Task: estimate the PBEsol result for K2MgSnTe4 (I-42m, #121) (remark: doubtful).
Answer: direction-averaged optical dielectric constant 7.650 and n_avg (long-wavelength limit, mean over directions) 2.766

Task: estimate the PBEsol result for Zn6S5Te (Cm) (remark: doubtful).
Answer: direction-averaged optical dielectric constant 6.681 and n_avg (long-wavelength limit, mean over directions) 2.585

Task: estimate the r2SCAN result for CuAgAl2Br8 (C2).
Answer: direction-averaged optical dielectric constant 3.150 and n_avg (long-wavelength limit, mean over directions) 1.775

Task: estimate the PBEsol result for ZnGa2STe2Se (P1) (+1.6% biaxial strain in the (100) plane, other dimensions held) (remark: doubtful).
Answer: direction-averaged optical dielectric constant 9.029 and n_avg (long-wavelength limit, mean over directions) 3.005

Q: What does r2SCAN give for Li2MgGeS4 (I-4)?
A: The direction-averaged optical dielectric constant is 4.110, the n_avg (long-wavelength limit, mean over directions) is 2.027 and the optical birefringence (extraordinary minus ordinary) is 0.047.

Q: What does PBEsol give for Sr2GeSe4 (P21/m, #11) (on the lattice of Sr2GeS4) (remark: doubtful)?
A: The direction-averaged optical dielectric constant is 7.446 and the n_avg (long-wavelength limit, mean over directions) is 2.729.

Q: What does r2SCAN+D3(BJ) give for Rb2HfF4Cl2 (C2/m, #12)?
A: The direction-averaged optical dielectric constant is 2.307 and the n_avg (long-wavelength limit, mean over directions) is 1.519.

Task: estimate the PBEsol result for K2CaMgAs2 (P-4m2, #115) (remark: doubtful).
Answer: direction-averaged optical dielectric constant 6.527, κl,avg (300 K) 1.707 W m-1 K-1, lattice thermal conductivity perpendicular to the c axis at 300 K 1.984 W m-1 K-1, lattice thermal conductivity parallel to c (300 K) 1.155 W m-1 K-1, direction-averaged lattice contribution to the thermal conductivity at 300 K with every element isotopically pure 1.720 W m-1 K-1 and n_avg (long-wavelength limit, mean over directions) 2.555

Q: What does PBEsol give for RbCdIrI2Br2Cl2 (P1, #1)?
A: The direction-averaged optical dielectric constant is 3.984 and the n_avg (long-wavelength limit, mean over directions) is 1.996.

Task: estimate the PBEsol result for CdZnAl2In2O8 (Cm, #8) (remark: doubtful).
Answer: direction-averaged optical dielectric constant 4.360 and n_avg (long-wavelength limit, mean over directions) 2.088

Q: What does r2SCAN give for GaAsS3Se (P1, #1)?
A: The direction-averaged optical dielectric constant is 5.763 and the n_avg (long-wavelength limit, mean over directions) is 2.401.

Q: What does PBEsol give for Bi3SbO8 (P-1)?
A: The direction-averaged optical dielectric constant is 6.548 and the n_avg (long-wavelength limit, mean over directions) is 2.559.

Q: What does HLE16 give for Mg2LaNbO6 (I4/m)?
A: The direction-averaged optical dielectric constant is 4.587, the n_avg (long-wavelength limit, mean over directions) is 2.142 and the optical birefringence (extraordinary minus ordinary) is 0.051.

Task: estimate the N12 result for ZnSe (R3m).
Answer: direction-averaged optical dielectric constant 6.861 and n_avg (long-wavelength limit, mean over directions) 2.619
In the lab, ZnSe (F-43m) shows an electronic permittivity of 5.9 and a refractive index of 2.4 (infrared).

Task: estimate the EV93 result for Al3TaO7 (C2221, #20).
Answer: direction-averaged optical dielectric constant 4.140 and n_avg (long-wavelength limit, mean over directions) 2.035

Q: What does LDA give for CsLaPbF6 (P3)?
A: The direction-averaged optical dielectric constant is 3.008, the n_avg (long-wavelength limit, mean over directions) is 1.734 and the optical birefringence (extraordinary minus ordinary) is 0.023.